r2SCAN+rVV10 gives Ru3AlSb4 in P2/m a cell volume per atom of 19.3 Å³ per atom.

DFT-r2SCAN gives Sr2YF7 in Cm a cell volume per atom of 13.9 Å³ per atom.

DFT-r2SCAN predicts that LiMnTe2 in Fd-3m has a cell volume per atom of 24.0 Å³ per atom.

r2SCAN+rVV10 gives Zn4PF5 in I4/mcm a cell volume per atom of 12.4 Å³ per atom.

DFT-r2SCAN gives GaBN2 in P2_1 a cell volume per atom of 9.9 Å³ per atom.

DFT-r2SCAN gives CoAlB in Pmmm a cell volume per atom of 9.6 Å³ per atom.

DFT-r2SCAN predicts that TlCuO2 in R-3m has a cell volume per atom of 15.3 Å³ per atom.

DFT-r2SCAN predicts that NiP in Pbca has a cell volume per atom of 12.5 Å³ per atom. When NiP (Pbca) is measured, the volume is 12.72 Å³/atom (diffraction).

r2SCAN+rVV10 predicts that Sc2O2(SeO3) in P-1 (no spin) has a cell volume per atom of 13.6 Å³ per atom.

DFT-r2SCAN predicts that NdZr3Ta2 in P2_1/c has a cell volume per atom of 23.4 Å³ per atom.

DFT-r2SCAN gives Ag3InHfO5 in C2/m a cell volume per atom of 14.9 Å³ per atom.

DFT-PBEsol gives Ba4Tc3O12 in R-3m a cell volume per atom of 13.2 Å³ per atom.